DFT results

SrRuN2 [P4/mmm] by DFT (r2SCAN) -> net moment 0.0 μB per atom
NaCa2TiO4 [C2/c] by DFT (r2SCAN) -> net moment 0.0 μB per atom
NiCoTc2O6 [R-3] by r2SCAN+rVV10 -> net moment 0.1 μB per atom
Pd4CuGaAs [P4/mmm] by DFT (r2SCAN) -> net moment 0.0 μB per atom
GdO(NO3) [Aem2] by r2SCAN+rVV10 -> net moment 0.0 μB per atom
AgAuF8 [C2] by DFT (PBE) -> net moment 0.0 μB per atom
Cs2PbHgF6 [Fm-3m] by hybrid DFT (HSE06) -> net moment 0.0 μB per atom
1T-CrTe2 by DFT (PBE) -> net moment 0.8 μB per atom [expt.: saturation moment per atom 0.5667 μB]
ThNi4Al [Cmmm] by DFT (r2SCAN) -> net moment 0.0 μB per atom
K5As2O4(N3)3 [Cm] by DFT-LDA -> net moment 0.0 μB per atom
Fe2BrF5 [Imm2] by r2SCAN+U -> net moment 0.0 μB per atom
MgNi2O4 [Imma] by r2SCAN+U -> net moment 0.0 μB per atom
SrAg3O4 [Pm-3n] by DFT (r2SCAN) -> net moment 0.0 μB per atom
scheelite-type LuVO4 [I41/a] by DFT (PBE) -> net moment 0.0 μB per atom
CaGa4N4 [P-3m1] by r2SCANh -> net moment 0.0 μB per atom
CsMn2AsS [I4mm] by DFT (r2SCAN) -> net moment 0.0 μB per atom